First-principles data

| compound | space group | case | theory | result | experiment |
|---|---|---|---|---|---|
| PtNi | R-3m | - | optB86b-vdW | mean density of states in a window of roughly ±0.2 eV centred on E_F 1.499 states/eV per atom; mean carrier speed at the Fermi energy 3.265 10⁵ m/s; electron spin polarization in an energy window around E_F -62.85 %; maximum local spin moment 0.756 Bohr magnetons | Ni0.5Pt0.5 (alloy, Fm-3m): ordered moment = 0.28 μB (for Ni, magnetic diffuse neutron scattering) |
| SnGe | R-3m | under an applied pressure of 0.5 GPa | LDA | mean density of states in a window of roughly ±0.2 eV centred on E_F 0.177 states/eV per atom; mean carrier speed at the Fermi energy 5.163 10⁵ m/s | - |
| V4AuC2P | P-6m2 | - | PBEsol | mean density of states in a window of roughly ±0.2 eV centred on E_F 0.655 states/eV per atom; G_H 103.4 GPa; Hill Young's modulus E_H 268.7 GPa; elastic stiffness c11 358.3 GPa; elastic stiffness c12 124.9 GPa; elastic stiffness c13 171.0 GPa | - |
| AgCuAl | P-3m1 | - | r2SCAN+SOC | mean density of states in a window of roughly ±0.2 eV centred on E_F 0.213 states/eV per atom | - |
| V₂Al₃ | P4/m | lattice fixed to that of Ti₂Al₃ | r2SCAN | mean density of states in a window of roughly ±0.2 eV centred on E_F 0.687 states/eV per atom | - |
| ZrHfSe₂Te₂ | P2/m | lattice fixed to that of ZrTiSe₂Te₂ | LDA | mean density of states in a window of roughly ±0.2 eV centred on E_F 0.245 states/eV per atom | - |
| L21 Co₂FeAl | - | - | LDA | mean density of states in a window of roughly ±0.2 eV centred on E_F 0.384 states/eV per atom; mean carrier speed at the Fermi energy 4.710 10⁵ m/s; electron spin polarization in an energy window around E_F 19.69 %; maximum local spin moment 2.632 Bohr magnetons | CoFe0.5Al0.5 (Pm-3m): ordered moment = 2.68 μB (film, 10 nm, for Fe, 300 K, XMCD sum rules) |
| Co₂Zn₂Ge | P-3m1 | - | HSE06 | mean density of states in a window of roughly ±0.2 eV centred on E_F 0.371 states/eV per atom | - |